DFT results

crystal & space group & system & theory & theoretical band gap [eV] & experimental value \\
\hline
ZrTa$_2$Si$_6$ & C222 & - & RPBE & 0.00 & - \\
YInV$_2$O$_8$ & I-4 & - & PBE+U & 1.97 & - \\
(0 1 0) In$_2$GaAsP$_2$ surface & Cc & 12.3-Å-thick slab & GGA-PBEsol & 1.00 & - \\
hexagonal La2O3 & P-3m1 & (10-11) surface, 8.9 Å film & HSE06@PBE & 2.49 & bulk La2O3 (P-3m1): band gap 6.0 eV (indirect, approximate) \\
ordered Hf$_{0.5}$Ti$_{0.5}$O$_2$ & P2$_1$2$_1$2 & - & rSCAN & 3.06 & Hf0.5Ti0.5O2 (orthorhombic, Pbcn): optical gap 3.42 eV (film, annealed, indirect allowed transition, XPS Hf:Ti 0.38:0.62, optical absorption) \\
(1 1 0) SiSe$_2$ surface & I-42d & 10.6-Å-thick slab & HSE06@PBE & 2.92 & bulk SiSe2 (phase not stated): band gap 2.4 eV \\
HfZrO4 & Pban & - & revTPSS & 4.36 & - \\
(0 1 0) ordered CdS$_{0.5}$Se$_{0.5}$ surface & Pmc2$_1$ & 7.3-Å-thick slab & GGA-PBEsol & 1.32 & - \\
CsHgSbSe$_3$ & Cmc2$_1$ & - & LAK & 1.21 & CsHgSbSe3 (Cmcm): band gap 1.6 eV (powder, diffuse reflectance) \\
AlInO$_3$ & R3c & - & GGA-PBE & 2.17 & - \\
(11-20) CSi$_3$ surface & P3m1 & 10.1-Å-thick slab & r2SCAN+rVV10 & 0.00 & - \\
SnBi & Cmce & - & GGA-PBE & 0.00 & - \\
alpha-SnSe & Pnma & sheet, 4 layers & DFT-LDA & 0.60 & SnSe (alpha phase monolayer, staggered black-phosphorus type, Pnma): band gap 2.12 eV (monolayer, film, 4.2 K, scanning tunneling spectroscopy) \\
β-InSe & P63/mmc & - & PBE+D3(BJ) & 0.31 & band gap 1.34 eV (single crystal, 17 K, optical absorption edge) \\
(1 0 0) monoclinic Ga$_2$O$_3$ surface & - & 17.9-Å-thick slab & HSE06@PBE & 3.98 & bulk Ga2O3 (β, C2/m): optical gap 4.7 eV (single crystal, (100) face, UV transmission) \\
As$_2$Se$_3$ & C2/m & 2D sheet, thickness 1 layer & PBE+D3(BJ) & 0.79 & bulk As2Se3 (amorphous): optical gap 1.76 eV (298 K, Tauc gap) \\
(11-20) In$_3$As$_2$Sb surface & P3m1 & 8.8-Å-thick slab & r2SCAN meta-GGA & 1.08 & - \\
(11-20) ordered Ga$_{0.5}$Al$_{0.5}$As surface & R3m & 6.0-Å-thick slab & r2SCAN meta-GGA & 0.59 & - \\
In$_6$Sn & C2/m & - & GGA-PBEsol & 0.00 & - \\
ordered Mg$_{0.75}$Zn$_{0.25}$O & P-43m & - & HSE06@PBE & 4.31 & - \\
ZrC & - & film, in (001) orientation,, ~9 Å thick, outermost Zr replaced by Hf & GGA-PBE & 0.00 & - \\
alpha-GeSe & - & 2D sheet, 3 ML & HSE06@PBE & 1.39 & GeSe (Pnma): band gap 1.26 eV (nanostructure, 4 layers, diffuse reflectance) \\
SrLaI$_4$ & - & film, in (001) orientation,, film thickness ~9 Å & revPBE+D3(BJ) & 0.00 & - \\
TiMo$_2$NiGe$_8$ & Pm & - & LAK & 0.00 & - \\